Computed values

Crystal  Space group  System  Method  Calculated band gap [eV]  expt.
HfTa2SnSe8  P2/m  -  hybrid DFT (HSE06)  0.00  -
Au2CdGeTe4  Amm2  -  hybrid DFT (HSE06)  0.00  -
FeB  Cmcm  spins 120° spiral  DFT-PBEsol  0.00  FeB (Pnma): band gap 0 eV (a metal, no gap)
AgNaO₂  Cmcm  -  evGW0@r²SCAN  2.62  -
cubic double perovskite TaBiBa₂O₆  -  at a pressure of 5 GPa  rev-vdW-DF2  2.63  TaBiBa2O6 (R-3): band gap 3.2 eV (film, 40 nm, optical absorption)
Pt₂SnHfS₈  P2/m  -1% isotropic strain within the (001) plane  hybrid DFT (HSE06)  0.62  -
ordered Mg₀.₂₅Cd₀.₆₂₅Zn₀.₁₂₅O  P4mm  -  hybrid DFT (HSE06)  0.00  -
θ-Al2Cu  I4/mcm  -  OFR2  0.00  band gap 0 eV (Al2Cu type, a metal, no gap)
Pt₂CoW  I4/mmm  magnetic moments reversed on every other (001) plane  SOGGA11  0.00  -
PdNbSi  Pnma  -  HISS  0.00  -
Al₃GaSc₃P₇  R3m  -  DFT (r2SCAN)  1.46  -
C₃H₁₂AlN  R3m  at a pressure of 1 GPa  MGGAC  6.38  -